Calculated properties

Crystal; Space group; Case; expt.; Functional; Remark; Highest zone-center phonon [cm⁻¹]
MgAlPO5; P21/c, no. 14; +1.12% [010]/[001] shear strain; -; GGA-PBEsol; without LO-TO splitting; 1155
SnGe2Si3N8; Pm; -; -; PET-OMat-S (machine-learned potential); without LO-TO splitting; 1016
Rb2PdTe2; Immm, no. 71; biaxial ε_∥ = -1.5%, (001) plane; -; LDA; without LO-TO splitting; 216
Cd2SeTe; P-4m2, no. 115; -2.4% (001) biaxial strain, out-of-plane dimension fixed; -; bond-order (force field); without LO-TO splitting; 234
WZ gallium(III) arsenide; -; biaxial ε_∥ = +1.2%, (0001) plane; GaAs (P63mc): highest zone-centre phonon = 267 cm⁻¹ (nanostructure, Raman scattering at room temperature); PET-OMat-S+D3(BJ) (machine-learned potential); without LO-TO splitting; 257
Hg3P2; Pn-3m; -; -; MACE-MPA-0 (machine-learned potential); without LO-TO splitting; 203
GeSnO4; P-421m; -; -; GGA-PBEsol; without LO-TO splitting; 782
chalcopyrite AgInSe2; I-42d; -2% biaxial strain in the (001) plane; unstrained AgInSe2 (I-42d): highest zone-centre phonon = 219 cm⁻¹ (single crystal, polarised far-infrared reflectivity at room temperature); GGA-PBEsol; without LO-TO splitting; 207